Calculated properties

Formula	Space group	Case	Theory	Result	measured
trigonal Sc4TiGe2Nb2N10	P-3m1	-	r²SCAN	formation energy -1.43 eV/atom	-
orthorhombic indium oxyhydroxide	Pmn21	-	r2SCAN+rVV10	volume 9.9 Å³/atom	volume 9.80 Å³/atom (diffraction)
orthorhombic MgZn2S3	Imm2	-	HSE	calculated least direct gap 3.74 eV	-
orthorhombic MgCdSb2	P212121	temperature: 300, bands: hse06, carriers: electrons, doping: 19	strained cells' stresses (r2SCAN+rVV10)	longitudinal modulus, as AMSET was given it 74 GPa	-
orthorhombic TiNb2V2O6	Cmcm	-	r2SCAN+U	density 6.04 g/cm³; energy above competing phases 66 meV/atom	-
tetragonal Sr3LaTi4N8	P4mm	-	r2SCAN, from the Fermi surface	mean plasma frequency 2.39 eV	-
monoclinic SnWMo2O8	Cm	-	r²SCAN	calculated band gap 1.38 eV	-
Fe2Pt3Sn	Cmmm	-	r²SCAN	volume 15.2 Å³/atom	-